Simulation summary

Al4N2AsSb [Pmm2], (100) in-plane biaxial strain of +2%; DFT (PBEsol) (remark: doubtful: the k-mesh, or the interpolation on it, may be too coarse); volume: 16.5 Å³/atom
Nb3Ru2Mo2 [R-3m]; HSE06 hybrid DFT; volume: 15.7 Å³/atom
TiTaCo3Ni [R3m]; PET-OMat-S (machine-learned potential); volume: 12.5 Å³/atom
FeGa2 [P4/mmm]; DFT-LDA (remark: not the ground state; doubtful); volume: 14.1 Å³/atom
Na3AuS2 [R32]; HSE06 hybrid DFT; volume: 29.9 Å³/atom; vs measured: Na3AuS2 (R-3c): volume 23.31 Å³/atom (diffraction)
SrCu2GeO4 [I-42m]; DFT (PBEsol); volume: 12.4 Å³/atom
Ti3MoAl2 [P-3m1], -0.75% [0001] uniaxial strain; MS-B86bl; volume: 16.0 Å³/atom
In5C3N [P6_3mc], (10-10) in-plane biaxial strain of -0.75%; r2SCAN meta-GGA; volume: 16.6 Å³/atom
C3N [Cmmm]; r2SCAN+rVV10; volume: 12.2 Å³/atom
Y2RePt3Si4 [P-4m2], (001) in-plane biaxial strain of +4.5%; PET-MAD-S 1.6 (machine-learned potential); volume: 17.8 Å³/atom
Na2Li2SrP2 [R-3m]; DFT-LDA; volume: 19.7 Å³/atom
AsSe [P63/mmc], at 4.5 GPa; DFT-LDA; volume: 23.2 Å³/atom; vs measured: AsSe (P21/c) at ambient pressure: volume 26.68 Å³/atom (diffraction)
InS [Pnnm]; r2SCAN meta-GGA; volume: 24.8 Å³/atom; vs measured: volume 23.29 Å³/atom (diffraction)
SnP [P-3m1]; BEEF-vdW (remark: doubtful: it relaxed to a cell whose proportions differ from the given one's by over 8%); volume: 27.7 Å³/atom
SnZrO3 [P4mm]; MACE-MPA-0+D3(BJ) (machine-learned potential); volume: 14.9 Å³/atom
CrAlF6 [P4/mmm], P4/mmm-ordered, unlike-pair fraction 67%; SevenNet-0 (machine-learned potential); volume: 13.3 Å³/atom
Zr2S3 [C2/m], -2.25% [100] uniaxial strain; r2SCAN meta-GGA; volume: 20.3 Å³/atom
YInCu2Te4 [P2/m]; AM05; volume: 27.1 Å³/atom
MnCo2B4 [Immm], parallel spin alignment; r2SCAN meta-GGA (remark: doubtful); volume: 7.6 Å³/atom
MgAu5Ag2 [I4/mmm], (100) in-plane biaxial strain of -1.5%; EAM (force field); volume: 17.1 Å³/atom
ordered Hg0.5Cd0.5S0.5Te0.5 [R3m]; revTPSS; volume: 30.7 Å³/atom
CsAg3F6 [Cmmm]; DFT-LDA; volume: 16.4 Å³/atom
C10H6As4O4 [Fmmm], (001) in-plane biaxial strain of -2.4%; rVV10; volume: 14.4 Å³/atom
AlB2-type CrB2, (0001) in-plane biaxial strain of +1%; DFT (PBEsol); volume: 7.4 Å³/atom; vs measured: unstrained CrB2 (P6/mmm): volume 7.82 Å³/atom (diffraction)